Co4Ni2Pt3Cu (space group Cm) by PET-OMat-S (machine-learned potential) → VRH shear modulus G 77.89 GPa, polycrystalline Young's modulus (Hill) 206.3 GPa, maximum zone-centre phonon frequency ω$_{max}$ of the modelled cell 267.2 cm^-1, mixing enthalpy with respect to Cm Co$_4$Ni$_5$Cu and Cm Co$_4$Pt$_5$Cu -31.15 meV per atom, Hill-averaged Poisson ratio 0.324, isotropic aggregate V$_P$ 4.754 km s⁻¹
Ga3NPSb (space group Imm2), (100) surface, 7.3 Å film by PET-MAD-S 1.6 (machine-learned potential) → surface formation energy 0.47 J m⁻²
cubic SnO$_2$ (space group Pa$\bar{3}$, no. 205), cobalt-for-tin substitution ($\mathrm{Co_{Sn}}$), 1 in every 8 substituted by PBEsol+U → total spin moment m$_s$ of the cell 5 μ_B, maximum atom-resolved spin moment 3.184 μ_B
In2GaAsSb2 (space group I-4m2), (100) surface, 4.4 Å film by r2SCAN+D3(BJ) → E$_{vac}$ − E$_{CBM}$ 3.88 eV
Au2 Cu1 Sn3 (space group P2$_1$/m, no. 11) by r²SCAN → density of states within about 0.4 eV of the Fermi energy 0.346 states/eV per atom
zircon-type ScVO4 (space group I41/amd), Pd substituting for V, 1 in 8 by r²SCAN → calculated widest band gap in the vicinity of the Fermi level 0.953 eV, calculated highest occupied to lowest unoccupied eigenvalue gap 0.685 eV; vs expt.: undoped ScVO4 (I41/amd): optical gap 3.49 eV (77 K, lowest band of the luminescence excitation spectrum)
(100) La2 P3 Pd4 surface (space group I$\bar{4}$m2, no. 119), 6.2 Å thick by GGA-PBEsol → density of states within about 0.2 eV of the Fermi energy 0.467 states/eV per atom
Al1 P1 S3 Se1 (space group P1, no. 1), bromine-for-sulfur substitution ($\mathrm{Br_{S}}$) (site 2 of 3), 1 in every 18 substituted by rev-vdW-DF2 → total spin moment m$_s$ of the cell 1 μ_B, maximum atom-resolved spin moment 0.222 μ_B
C1 N4 Zr5 (space group Immm, no. 71), neutral zirconium vacancy ($\mathrm{V_{Zr}}$) (site 1 of 3), 30-site supercell by GGA-PBEsol → density of states within about 0.4 eV of the Fermi energy 0.247 states/eV per atom
K1 Rb1 Se5 (space group Cm, no. 8), neutral interstitial rubidium ($\mathrm{Rb_{i}}$), 28-atom cell, μ$_i$ = μ$_i$(pure element) by r2SCAN+D3(BJ) → energy of formation -0.33 eV
Pt1 V1 Zr2 (space group P4/mmm, no. 123), neutral platinum vacancy ($\mathrm{Vac_{Pt}}$), 32-site supercell by r²SCAN → average outward breathing displacement of the defect's nearest neighbours -0.077 Å, greatest distance moved by any host atom 0.077 Å
ScNbAs (space group P4/nmm), Ti substituting for Sc, 1 in 8 by r2SCAN+rVV10 → density of states within about 0.4 eV of the Fermi energy 0.541 states/eV per atom
(101) Sn1 Zr2 surface (space group I4/mcm, no. 140), 6.6 Å thick by GGA-PBEsol → calculated bandgap 0.00 eV
Ag5 Pt1 (space group C2/m, no. 12) by r²SCAN → density of states within about 0.4 eV of the Fermi energy 0.303 states/eV per atom
(010) Hf3 Lu4 O12 surface (space group P$\bar{1}$, no. 2), 12.1 Å thick by HSE → calculated lowest direct band-gap energy E$_{dir}$ 5.325 eV
(100) Cr1 Rh3 surface (space group I4/mmm, no. 139), 5.6 Å thick by TASK (remark: doubtful) → magnetic moment 0.43 μB per atom
La4 S1 Sb1 Se2 (space group Imma, no. 74), neutral lanthanum vacancy ($\mathrm{V_{La}}$) (next to 2 S, 1 Sb and 3 Se), 32-atom cell, μ$_i$ = μ$_i$(pure element) by HSE (remark: doubtful: it includes the strain energy of another functional's geometry) → energy of formation 2.42 eV
Ba2 Ga3 Mg6 (space group P31m, no. 157) by GGA-PBEsol → density of states within about 0.4 eV of the Fermi energy 0.687 states/eV per atom
Cr2 Ta1 (space group Fd$\bar{3}$m, no. 227), iron-for-tantalum substitution ($\mathrm{Fe_{Ta}}$), 1 in every 8 substituted by GGA-PBEsol → substitution energy E$_{sub}$ 1.39 eV
Cu2 Si1 (space group P4/nmm, no. 129) by GGA-PBEsol → volume per atom 12.6 A^3/atom
KGeTe3 (space group P-1), (001) surface, 19.6 Å film by r²SCAN → surface formation energy 0.28 J m⁻²
As1 S1 Sc2 (space group R$\bar{3}$m, no. 166) by r²SCAN → density of states within about 0.2 eV of the Fermi energy 0.376 states/eV per atom, mean Fermi velocity ⟨v$_F$⟩ 6.217 10⁵ m/s
(100) ordered AlP$_{0.4}$Sb$_{0.6}$ surface (space group I$\bar{4}$m2, no. 119), 6.2 Å thick by DFT-LDA → work function φ 5.14 eV
YAlSi2 (space group P-3m1), neutral Si vacancy (4-fold site), 32-atom cell by MS-B86bl → density of states within about 0.4 eV of the Fermi energy 0.317 states/eV per atom